[DFT-r2SCAN] Al3NSb2 (space group P3m1): volume per atom = 22.7 Å³/atom
[r²SCANh] Hf3ZrO8 (space group C2/m), -3% biaxial strain in the (001) plane: calculated Eg^dir = 5.385 eV
[DFT-PBEsol] InYAl2N4 (space group P-42m): D_calc = 4.899 g/cm3, mean NN distance = 1.997 Å, cell length a = 4.676 Å, unit-cell edge length c = 4.863 Å, average nearest-neighbor distance at the 4-coordinate Y site = 2.199 Å
[GW (G0W0 from LDA)] K2Te (space group Fm-3m): calculated energy gap = 3.50 eV
[r²SCAN+rVV10] PdSi (space group Pnma), on the lattice of NiSi: mean density of states in a window of roughly ±0.4 eV centred on EF = 0.201 states/eV per atom
[DFT-r2SCAN] Al3InN4 (space group Pm-3m): Hill shear modulus = 176.9 GPa, VRH-averaged elastic modulus E = 427.7 GPa, elastic stiffness constant C11 = 391.5 GPa, elastic stiffness constant C12 = 172.0 GPa, elastic stiffness constant C44 = 243.6 GPa
[DFT-PBE] InAl2P3 (space group P3m1): directional harmonic mean hole mass ⟨1/mh*⟩⁻¹ = 0.301 m₀
[PBE0] γ-Mg2SiO4: calculated energy gap = 7.40 eV [measured: Mg2SiO4 (Pnma): optical gap = 8.4 eV (optical absorption and reflectivity)]